First-principles data

Q: What does r2SCAN meta-GGA give for orthorhombic F3KSn [Pnma, No. 62]?
A: The shear modulus is 10 GPa and the modulus of elasticity in tension is 27 GPa.

Q: What does r2SCAN meta-GGA give for the (20-3) facet of monoclinic Bi2O7Ti2 [Cc, No. 9] (remark: perhaps lowered by a distortion)?
A: The γ_surf is 0.81 J/m^2.

Task: estimate the r2SCAN meta-GGA result for Pd3TeO6 [R-3].
Answer: heat of formation -0.61 eV per atom

Task: estimate the HSE06 hybrid DFT result for hexagonal BeLiP [P63mc, No. 186] (temperature: 300, grain: 20).
Answer: lattice part of the thermal conductivity parallel to c at 300 K (Boltzmann transport theory, HSE06 hybrid DFT) 13.28 W/m·K

Task: estimate the phonons at Γ and the response to a field (r2SCAN) result for CuHg2AlTe4 [I-42m] (temperature: 600, bands: hse06, carriers: electrons, doping: 19).
Answer: static permittivity entered in the AMSET transport calculation 17.8 and effective POP energy 11 meV

Task: estimate the r2SCAN+rVV10 result for tetragonal Ag3AuGa2In2Te8 [P-4, No. 81].
Answer: compression modulus 49 GPa

Q: What does Boltzmann equation in r2SCAN give for orthorhombic LaLuO3 (temperature: 300)?
A: The average κL (r2SCAN, 300 K) is 2.83 W/m·K, the lowest directional κL at 300 K (r2SCAN, phonon BTE) is 2.79 W/m·K, the anisotropy factor κ_lat(max)/κ_lat(min) at T = 300 K from the BTE with the r2SCAN meta-GGA is 1.04, the r2SCAN average phonon linewidth-to-frequency ratio at 300 K is 4.1 % and the fraction of the phonon thermal conductivity carried by interband tunneling at 300 K (r2SCAN BTE) is 16.00 %.

Q: What does r2SCAN+rVV10 give for Ca3GeSe4 [P4/mmm]?
A: The density ρ is 4.23 g/cc and the cohesive energy is 4.46 eV per atom.

Task: estimate the r2SCAN+rVV10 result for monoclinic LaO3 [C2/m, No. 12].
Answer: wavenumber of the softest optical phonon 114 cm⁻¹, frequency of the highest optical mode at the Γ point (LO–TO splitting included) 1231 cm⁻¹, total bandwidth of hyperbolic dispersion 377 cm⁻¹ and ω_min of the polar optical modes 116 cm⁻¹

Q: What does r2SCAN, from the optical spectrum give for Li2BaMg4 [I4/mmm]?
A: The intraband plasma energy ħω_p is 4.11 eV.

Q: What does strained cells' stresses (r2SCAN+rVV10) give for tetragonal CdCu2Te4Ti [P-42m, No. 111] (temperature: 600, bands: hse06, carriers: holes, doping: 19)?
A: The longitudinal elastic constant supplied to AMSET is 41 GPa.

Task: estimate the r2SCAN meta-GGA result for rhombohedral BHoO3 [R-3c, No. 167].
Answer: density ρ 6.37 g/cc and energy relative to competing phases 38 meV per atom

Task: estimate the r2SCAN meta-GGA result for tetragonal Hf3O8Si [I-42m, No. 121].
Answer: density ρ 9.07 g/cc, energy relative to competing phases 58 meV per atom and cohesive energy 7.44 eV per atom

Q: What does r2SCAN meta-GGA give for orthorhombic Mg11Tm3 [Immm, No. 71] (remark: 4f moments left out)?
A: The magnetic moment per atom is 0.00 Bohr magnetons per atom.

Q: What does r2SCAN meta-GGA give for the (102) facet of tetragonal AuO [P42/mmc, No. 131]?
A: The E_vac − EF is 5.97 eV.

Task: estimate the r2SCAN+rVV10 result for cubic RhSbSe [P213, No. 198].
Answer: shear modulus 77 GPa and modulus of elasticity in tension 193 GPa

Q: What does r2SCAN meta-GGA give for orthorhombic Cu3NiO6 [Cmmm, No. 65] (remark: the magnetic order is undecided)?
A: The maximum atomic magnetic moment μ_max is 0.95 Bohr magnetons, the saturation magnetic polarisation Js is 0.26 T, the absolute DOS spin polarization at EF is 7 % and the magnetic energy difference ΔE = E_other − EFM (lowest-energy other order) is -2 meV per magnetic atom.

Task: estimate the r2SCAN meta-GGA result for the (101) surface of Ti4Ta5O [Immm].
Answer: γ_surf 2.09 J/m^2

Task: estimate the r2SCAN, at 300 K with vibrations result for Al2SiO5 [Pnnm].
Answer: vibrationally corrected r²SCAN volume at 300 K 10.81 Å³ per atom
Experiment gives it a volume of 10.71 Å³/atom (295 K, diffraction).

Q: What does optB86b-vdW give for BeRe2O8 [P-3m1]?
A: The density ρ is 5.50 g/cc and the energy relative to competing phases is 34 meV per atom.

Q: What does HSE06 hybrid DFT give for monoclinic Ge4O18Si5 [C2, No. 5]?
A: The calculated band gap is 5.89 eV.

Task: estimate the r2SCAN+U, with HSE06's ε∞ result for orthorhombic Cu2GaLiO8Ti2 [Imm2, No. 44].
Answer: static dielectric constant 23.6

Task: estimate the r2SCAN meta-GGA result for PdAu3Be4 [Im-3m].
Answer: shear modulus 56 GPa and modulus of elasticity in tension 152 GPa

Task: estimate the r2SCAN+rVV10 result for AgBi5Te2 [R-3m].
Answer: density ρ 8.83 g/cc, energy relative to competing phases 22 meV per atom, cohesive energy 2.71 eV per atom and density of states at the Fermi level 0.058 per eV per atom